crystal, symmetry, method, compression modulus [GPa], expt.
alpha-bismuth ferrite, -, r2SCAN+rVV10, 122, "bulk modulus = 100 GPa (powder, synchrotron XRD in a diamond anvil cell at room temperature)"
inverse spinel nickel ferrite, "Imma, no. 74", PBE0, 201, "NiFe2O4 (Fd-3m): bulk modulus = 198.2 GPa (single crystal, from measured single-crystal elastic constants)"
B1 lead sulfide, -, r2SCAN, 58, bulk modulus = 52.9 GPa
scheelite-type hafnium germanate, -, r2SCAN+D4, 242, bulk modulus = 242 GPa
monoclinic Cu2GeS3, Cc, revTPSS, 77, -
zinc-blende copper(I) bromide, -, r2SCAN, 50, "bulk modulus = 36.6 GPa (powder, high-pressure neutron diffraction)"
B1 ytterbium telluride, -, LAK, 40, bulk modulus = 46 GPa (298 K)
diopside (CaMgSi2O6), C2/c, "MS2, Reuss's bound, as under hydrostatic pressure", 111, "bulk modulus = 113 GPa (clinopyroxene, 298 K, adiabatic)"
rock-salt YbS, Fm-3m, "r2SCAN, Reuss's bound at 300 K", 65, bulk modulus = 72 GPa (298 K)
smithsonite (zinc carbonate), -, PBE+D3, 125, bulk modulus = 124 GPa
Li2B4O7, I41cd, "PBE0, Reuss's bound, as under hydrostatic pressure", 37, -
cubanite (CuFe2S3), "Pnma, no. 62", LAK, 66, "bulk modulus = 55.3 GPa (cubanite, single crystal, isothermal, pressure derivative assumed 4, static compression)"
Ba4Ru3O10, Cmce, rVV10, 105, bulk modulus = 113.3 GPa (X-ray diffraction to 5.4 GPa)
cesium tetrachloromercurate, "Pnma, no. 62", "r2SCAN+D4, Reuss's bound, as under hydrostatic pressure", 10, -
A15 trivanadium silicide, -, r2SCAN+D3, 214, bulk modulus = 177 GPa
alunite (KAl3(SO4)2(OH)6), -, r2SCAN+rVV10, 72, -
scheelite-type lead tungstate, -, rVV10, 75, "bulk modulus = 64 GPa (scheelite, 298 K, isothermal, K' fixed at 4, high-pressure X-ray diffraction)"
hcp yttrium, "P63/mmc, no. 194", PBEsol, 42, bulk modulus = 41.2 GPa (298 K)
B1 barium selenide, -, MS2, 39, bulk modulus = 43 GPa (high-pressure x-ray diffraction)
rhombohedral LaAlO3, R-3c, vdW-DF2, 170, bulk modulus = 190 GPa
hafnium tin carbide MAX phase, "P63/mmc, no. 194", HSE06+D3, 163, "bulk modulus = 169 GPa (211 MAX phase, hexagonal, powder, 300 K, high-pressure energy-dispersive XRD in DAC)"
matlockite-type SrClF, P4/nmm, r2SCAN, 55, bulk modulus = 61 GPa
iridium triarsenide, "Im-3, no. 204", LAK, 127, bulk modulus = 150 GPa (skutterudite)
Be4Si2O7(OH)2, Cmc21, HSEsol, 73, "bulk modulus = 70 GPa (bertrandite, single crystal, isothermal, static compression)"
LaNiO2, P4/mmm, revPBE+D3, 152, -
α-aluminum oxyhydroxide, -, "r2SCAN, Reuss's bound at 300 K", 146, bulk modulus = 145.3 GPa (ultrasonics by Haussühl)
calcium stannate, "Pnma, no. 62", LAK, 161, "bulk modulus = 162.6 GPa (single crystal, single-crystal X-ray diffraction under pressure)"
BaV2O6·H2O, "P212121, no. 19", vdW-DF-cx, 34, -
C15 TaV2, Fd-3m, rev-vdW-DF2, 203, "bulk modulus = 194 GPa (C15, 298 K)"
GdAl2, "Fd-3m, no. 227", LDA, 85, bulk modulus = 80 GPa
indium vanadate, "Cmcm, no. 63", r2SCAN+D4, 88, "bulk modulus = 69 GPa (powder, synchrotron X-ray diffraction in a diamond-anvil cell)"
Mg7Si4O14(OH)2, "C2, no. 5", "PBEsol, Reuss's bound at 300 K, on the crystal relaxed again in that", 130, "Mg1.75SiH0.5O4 (alloy, hydrous wadsleyite, Imma): bulk modulus = 153 GPa (single crystal, 298 K, K0' fixed at 4, X-ray diffraction)"